Simulation summary

According to revPBE, GaAlSb2 in C2/m, no. 12 (ε_biax = +2% in the (001) plane, all other strains zero) (remark: doubtful: the k-mesh, or the interpolation on it, may be too coarse) has an electronic density of states near the Fermi level (within about 0.2 eV) of 0.363 states/eV per atom and a ⟨vF⟩ of 9.322 10⁵ m/s.
According to HSE06@PBE, Cs2AuInCl6 in Pmn2_1, no. 31 has a calculated energy band gap of 2.02 eV.
According to r²SCAN+D3(BJ), AlB2N2P in Cm, no. 8 ((001) plane strained biaxially by -0.5%) has a cell length a of 12.89 angstrom, a b of 2.934 angstrom, a c-axis length of 8.716 angstrom, a crystal density of 2.671 g/cc, an average nearest-neighbor distance of 1.618 angstrom and a shortest P–neighbor distance in the first coordination shell of 1.803 angstrom.
According to MACE-MPA-0 (machine-learned potential), cubic Ag2O in Pn-3m, no. 224 (external pressure of 2 GPa) has an average volume per atom of 18.3 Å³/atom. As measured, Ag2O (Pn-3m) at ambient pressure has a volume of 17.98 Å³/atom (diffraction).
At the r2SCAN level, AgSnN in P63mc shows a crystal density of 8.101 g/cc, an average nearest-neighbor distance of 2.347 angstrom, a cell length a of 3.278 angstrom, a c-axis length of 10.60 angstrom and an Ag-site bond length averaged over the 3 nearest neighbours of 2.747 angstrom.
At the PBE level, Cs2Zn3N2Se in P6/mmm, no. 191 (constrained to the Cs2Zn3N2S lattice) shows a calculated minimum direct band gap of 0.385 eV.
According to PBE+D3(BJ), TiMo2ReS8 in P3m1, no. 156 (constrained to the ZrMo2ReS8 lattice) has an average nearest-neighbor distance of 2.415 angstrom and a Ti-site bond length averaged over the 6 nearest neighbours of 2.419 angstrom.
According to r2SCAN, Ti5Cr2N7 in C2/m, no. 12 (ordered, space group C2/m, 38% unlike pairs) has an electronic density of states near the Fermi level (within about 0.4 eV) of 0.397 states/eV per atom, a degree of spin polarisation around EF of -4.80 % and a highest spin moment of any atom of 2.413 μB.
At the LDA level, Co4Ni3Cu in Pmmm, no. 47 shows a cell length a of 3.399 angstrom, a b of 3.512 angstrom, a c-axis length of 6.804 angstrom, a crystal density of 9.716 g/cc, an average nearest-neighbor distance of 2.397 angstrom and a shortest Co–neighbor distance in the first coordination shell of 2.394 angstrom.
At the r2SCAN level, H4MgO2Cl2 in C2/m, no. 12 shows a crystal density of 1.960 g/cc, an average nearest-neighbor distance of 1.364 angstrom, a c-axis length of 3.639 angstrom and a Mg-site bond length averaged over the 2 nearest neighbours of 2.015 angstrom. In experiments on it, a = 7.389, b = 8.55, c = 3.649 Å (powder, on the paper's own axes).
According to PBE, CuWO4 in P-1, no. 2 ((010) plane strained biaxially by -1.5%) has a longest Cu–neighbour distance in the first coordination sphere of 1.990 angstrom and an out-of-plane strain normal to (010) of 1.026 %.
At the HSE06@PBE level, MoSeTe in P-6m2, no. 187 shows a calculated energy band gap of 0.98 eV.
At the CHGNet 0.3.0 (machine-learned potential) level, CaCu5-type LaNi5 ((0001) plane strained biaxially by -1%) shows an energy relative to the unstrained structure of 1.778 meV/atom and a half-trace of the in-plane stress tensor (compression negative) of -2.143 GPa.
According to PBE, alpha-GaN (sheared by +5.4% between the [0001] and [11-20] axes) has an average nearest-neighbor distance of 1.958 angstrom, a shortest N–neighbor distance in the first coordination shell of 1.958 angstrom and a longest N–neighbour distance in the first coordination sphere of 1.980 angstrom.
According to PBE+D3(BJ), NbWS2Te2 in P3m1, no. 156 (uniaxial ε_[11-20] = +3%, ε⊥ = 0) has an electronic density of states near the Fermi level (within about 0.2 eV) of 0.636 states/eV per atom, an energy relative to the unstrained structure of 7.793 meV/atom and a uniaxial stress σ (positive in tension) of 4.112 GPa.
According to PW91, Ga3AlP4 in Amm2 (-1% biaxial strain in the (001) plane) has a direction-averaged hole mass mh (harmonic mean) of 0.228 mₑ, an energy relative to the unstrained structure of 1.707 meV/atom and a half-trace of the in-plane stress tensor (compression negative) of -1.324 GPa.